rock-salt LiI, -0.75% (001) biaxial strain
functional: CHGNet 0.3.0+D3(BJ) (machine-learned potential)
average volume per atom: 24.7 Å^3/atom
experiment: unstrained LiI (Fm-3m): volume = 27.00 Å³/atom (diffraction)

GaSb, +1.2% (001) biaxial strain
functional: GGA-PBEsol
average volume per atom: 28.9 Å^3/atom

CsK2Bi in Fm-3m, #225
functional: WC
average volume per atom: 41.3 Å^3/atom

IrCuAl in F-43m, #216
functional: GGA-PBEsol
average volume per atom: 14.9 Å^3/atom

CdAu3 in Pm-3m, #221
functional: DFT-LDA
average volume per atom: 17.1 Å^3/atom
experiment: CdAu3 (P4/mmm): volume = 17.46 Å³/atom (diffraction)

PdS in P4_2/mmc, #131
functional: r²SCAN
average volume per atom: 18.8 Å^3/atom
experiment: PdS (P42/m): volume = 17.08 Å³/atom (diffraction)

γ-CuBr in F-43m, at 1 GPa
functional: SevenNet-0 (machine-learned potential)
average volume per atom: 22.7 Å^3/atom
experiment: CuBr (F-43m) at ambient pressure: volume = 23.09 Å³/atom (diffraction)

xenotime-type LaPO4
functional: PET-OMAD-S (machine-learned potential)
average volume per atom: 13.9 Å^3/atom
experiment: LaPO4 (P21/c): volume = 12.66 Å³/atom (diffraction)